Calculated properties

formula; symmetry; system; theory; remark; result; expt.
Pb5SSe3Te; R3m; -; TM; doubtful: it includes the strain energy of another functional's geometry; formation energy -0.53 eV per atom; -
orthorhombic silver(I) tricyanomethanide; Ima2; -; HSE06+D3; -; theoretical minimum direct energy gap 4.906 eV; -
hexagonal AgGa2PdTi2; P-6m2; at 12 GPa; HSE06 hybrid DFT; -; volume per atom 14.6 Å³ per atom; -
Li2InBS4; I-4; -; WC; -; lowest optical-branch frequency at the BZ center (negative for an imaginary mode) 105.3 cm-1; -
orthorhombic Ge2OSb2; Cmc21; -; vdW-DF3-opt2; doubtful: it relaxed to a cell whose proportions differ from the given one's by over 8%; volume per atom 24.1 Å³ per atom; -
Al3InPAs3; Cm; -; r2SCAN meta-GGA; -; "density of electronic states g(E) within roughly 0.4 eV on either side of the Fermi level 0.357 states/eV per atom; ω_max(Γ) of the simulation cell 281.9 cm-1; enthalpy of mixing ΔH_mix from the C2/m end members In4PAs3 and Al4PAs3 21.02 meV atom⁻¹"; -
tetragonal MgRh4Zn3Zr4; I4mm; -1.6% uniaxial deformation along [001]; optB86b-vdW; -; density of electronic states g(E) within roughly 0.4 eV on either side of the Fermi level 0.631 states/eV per atom; -
tetragonal CuFeN; P4/nmm; -; HSE06 hybrid DFT; -; lowest optical-branch frequency at the BZ center (negative for an imaginary mode) 84.17 cm-1; -
Mg4SeTe3; R3m; -; PET-OMat-S (machine-learned potential); -; volume per atom 32.6 Å³ per atom; -
tetragonal O8Sb2ScY; I-4m2; -; HSE06 hybrid DFT; -; "mass per unit volume 5.074 g/cm³; average nearest-neighbour interatomic distance 1.920 Å; lattice parameter a 7.045 Å; lattice parameter c 6.665 Å; average bond length from Sb to its 4 closest atoms 1.862 Å"; -
monoclinic Ba2BiO6Ta; -; (100)-plane biaxial strain: +2%; DFT-LDA; -; theoretical energy gap 2.33 eV; Ba2BiO6Ta (R-3): band gap = 3.2 eV (film, 40 nm, optical absorption)
tetragonal BaGa3Pt; I4mm; -; vdW-DF2; -; density of electronic states g(E) within roughly 0.2 eV on either side of the Fermi level 0.577 states/eV per atom; -